Calculated properties

## cesium sodium yttrium fluoride (Cs₂NaYF₆) [Fm3̄m, no. 225]
PBE0@PBE results
theoretical electronic band gap: 10.59 eV

## zirconium silicate (ZrSiO₄) [Pmn2₁, no. 31]
SCAN results
theoretical electronic band gap: 3.07 eV
experiment: ZrSiO4 (I41/amd): band gap 7.1 eV (estimate from synchrotron-excited luminescence spectra)

## beta-SnS [Cmcm], +2.4% uniaxial strain along [001]
HSE06@PBE results
theoretical electronic band gap: 0.82 eV
experiment: unstrained SnS (Pnma): band gap 1.08 eV (300 K, optical absorption)

## InGaAl2P4 [P-4m2]
GGA-PBE results
theoretical electronic band gap: 1.61 eV

## W₃MoO₁₂ [P4mm, no. 99]
GGA-PBE results
remark: doubtful: the gap is so narrow that the bands may be crossed or inverted
theoretical electronic band gap: 0.09 eV

## lead(II) oxide (PbO) [P4/nmm, no. 129], lattice fixed to that of SnO
r2SCAN+rVV10 results
theoretical electronic band gap: 0.72 eV
experiment: unstrained PbO (α-PbO litharge, tetragonal, P4/nmm): band gap 1.92 eV

## Sn₅C₄Ge [R3m, no. 160], P = 20 GPa
SCAN results
theoretical electronic band gap: 0.00 eV

## NaLaTi2O6 [I-42m]
HSE06 hybrid DFT results
theoretical electronic band gap: 3.60 eV